In the lab, MnCO3 (calcite, R-3c) shows an ordered moment of 5 μB (for Mn). Within PBE, calcite-type MnCO₃ (spins antiparallel between neighbouring (0001) planes) is found to have a largest on-site spin moment of 4.393 μB and an energy difference ΔE with respect to the ferromagnetically initialised state of -36.26 meV per Mn atom. Within LDA, AuCrC2O6 [R-3] (remark: doubtful) is found to have a largest on-site spin moment of 2.698 μB. HfNbTi2O8 [Cmm2] (+1.5% shear strain between [100] and [001]) was studied in r2SCAN+D3(BJ)-ATM, where its largest on-site spin moment equals 0.307 μB. Within PBE+U, orthorhombic GdPtGe [Pnma] is found to have a largest on-site spin moment of 6.910 μB. Within HSE06, tetragonal SnNiPF [P4/mmm] is found to have a largest on-site spin moment of 1.030 μB. Measurements on Li2CoCl4 (Cmmm) find an ordered moment of 2.19 μB (low temperature orthorhombic, for Co, 3.5 K, neutron powder diffraction). Within PBE, orthorhombic Li₂CoCl₄ [Cmmm] is found to have a largest on-site spin moment of 2.548 μB. A nanosheet of CoNiO₄ (+2% uniaxial strain along the shortest lattice vector, other dimensions fixed) was studied in HSE06, where its largest on-site spin moment equals 1.034 μB. Cs3V2F9 [P63/mmc] was studied in r²SCAN, where its largest on-site spin moment equals 1.840 μB. Within PBE+U, rhombohedral Gd₃Y₃Fe₂₃ [R3m] is found to have a largest on-site spin moment of 7.140 μB. Within PBE, tetragonal Fe₂Co₂PtNi [P4mm] is found to have a largest on-site spin moment of 2.803 μB. Within PBE, BaFe12B6 [R-3m] is found to have a largest on-site spin moment of 2.130 μB. cubic Cr₄Co₂B [Fd3̄m] was studied in PBE, where its largest on-site spin moment equals 0.490 μB. rhombohedral BiSbNi₂O₆ [R3] was studied in r²SCAN, where its largest on-site spin moment equals 1.640 μB. Within PBE, orthorhombic Nb₃V₂Ni₁₃ [Cmmm] is found to have a largest on-site spin moment of 0.000 μB. Measurements on LaBa3Ru2O9 (P63/mmc) find an ordered moment of 1.3 μB (6-layer polytype, for Ru, 1.5 K, neutron powder diffraction). LaBa3Ru2O9 [P63/mmc] was studied in r²SCAN, where its largest on-site spin moment equals 1.390 μB. Within PBE, tetragonal LaMn₉P₄ [I4/mcm] is found to have a largest on-site spin moment of 1.020 μB.